Computed values

With rev-vdW-DF2, we obtain for Hf2SnS6 in P-3m1 a volume of 22 A^3/atom.
With DFT-r2SCAN, we obtain for In5CaO8 in #216 an a-axis length of 9.297 Å, a density of 6.135 g cm⁻³, an average nearest-neighbor distance ⟨dNN⟩ of 2.192 Å, a shortest center-to-vertex distance in the O coordination polyhedron of 2.188 Å and a longest O bond length in the first coordination shell of 2.242 Å.
With DFT-PBEsol, we obtain for Ni2In-type SrF2 in #194 (under 3 GPa pressure) a volume of 13 A^3/atom. Measurements on SrF2 (Fm-3m) at ambient pressure find a volume of 16.26 Å³/atom (diffraction).
With DFT-PBEsol, we obtain for Ag6TaNbS8 in P-4m2 a calculated electronic band gap of 1.7 eV.
With PET-OMat-S (machine-learned potential), we obtain for V2LaB2 in #139 a volume of 15 A^3/atom.
Calculations on CuIrS4 in #65 with vdW-DF yield a calculated electronic band gap of 0.0 eV.
Calculations on C16H4Cl4N4 in #2 with HSE06+D3 yield a calculated electronic band gap of 2.4 eV.
Calculations on ordered MgTiIrIn0.5Al0.5 in #115 ((001) plane strained biaxially by +0.5%) with evGW0@r2SCAN yield a calculated electronic band gap of 1.3 eV.
With DFT-PBEsol, we obtain for AuCuK2C4 in #123 a volume of 22 A^3/atom.
With r2SCAN+D3(BJ), we obtain for C6H18AlCl3N2 in Pnma (+2% uniaxial strain along [100]) (remark: doubtful) a directional harmonic mean hole mass ⟨1/mh*⟩⁻¹ of 3.087 mₑ.
With DFT-PBEsol, we obtain for ZrNiO3 in #148 a volume of 11 A^3/atom.
Calculations on Y3AgO in P4/mbm (on the lattice of Y3CuO) with DFT-HSE06 yield a density of electronic states g(E) within roughly 0.2 eV on either side of the Fermi level of 0.522 states/eV per atom.